Simulation summary

With DFT (PBEsol), we obtain for α-copper indium selenide a G_Hill of 22.49 GPa, a VRH-averaged elastic modulus E of 60.29 GPa, a C11 of 80.49 GPa, a C12 of 53.99 GPa, a C13 of 54.11 GPa and a C33 of 81.27 GPa. In the lab, it shows a shear modulus of 21.81 GPa (polycrystal, 295 K, from pulse-echo speeds of sound) and a Young's modulus of 58.94 GPa (polycrystal, 295 K, from pulse-echo speeds of sound).
With DFT (PBEsol), we obtain for GaBAs₂ (R3m, no. 160) (uniaxially strained by +1.5% along [0001]) a lowest optical phonon frequency at Γ (imaginary shown as negative) of 80.85 1/cm.
Calculations on fcc Ir (Fm-3m) (+2.25% shear strain between [001] and [110]) with r2SCAN meta-GGA yield a ρ(300 K) of 4.8 μΩ cm. When unstrained Ir (fcc, Fm-3m) is measured, the resistivity is 5.3 μΩ cm (273 K).
Calculations on B3 zinc monoxide with GLLB-SC yield an electron effective mass m* of 0.23 m_e. Experimentally, ZnO (P63mc) has an electron mass of 0.24 m_e (298 K).